First-principles data

In<sub>2</sub>Te<sub>2</sub>Se in R-3m; hybrid DFT (HSE06); computed VBM–CBM gap: 0.00 eV
monoclinic Cu<sub>2</sub>GeS<sub>3</sub>; hybrid DFT (HSE06); computed VBM–CBM gap: 1.35 eV; vs experiment: band gap = 1.59 eV (exciton photoluminescence)
Ba<sub>4</sub>O<sub>3</sub>(OH)<sub>2</sub> in P-3m1; hybrid DFT (HSE06); computed VBM–CBM gap: 3.86 eV
ZnBe<sub>3</sub>Te<sub>4</sub> in P-43m; G0W0 with spin-orbit coupling; computed VBM–CBM gap: 2.87 eV
Nd<sub>3</sub>WO<sub>6</sub>(BO<sub>3</sub>) in P6<sub>3</sub>; DD-r2SCANH (remark: 4f levels left out); computed VBM–CBM gap: 5.86 eV
CuMg2V2O8 in P21/c; r2SCAN+U; computed VBM–CBM gap: 1.39 eV
BaAlBO<sub>4</sub> in Cm; DD-r2SCANH with spin-orbit coupling; computed VBM–CBM gap: 7.87 eV
LiSbF<sub>6</sub> in R-3; hybrid DFT (HSE06); computed VBM–CBM gap: 7.76 eV
Ga<sub>4</sub>GeSb<sub>2</sub>Te in I-4; hybrid DFT (HSE06); computed VBM–CBM gap: 0.88 eV
OsGe32Si31 in P-43m; hybrid DFT (HSE06); computed VBM–CBM gap: 1.15 eV
Ca18Ga17SbSe18S27 in P3m1; hybrid DFT (HSE06); computed VBM–CBM gap: 1.23 eV
LuYO3 in P3m1; hybrid DFT (HSE06); computed VBM–CBM gap: 5.81 eV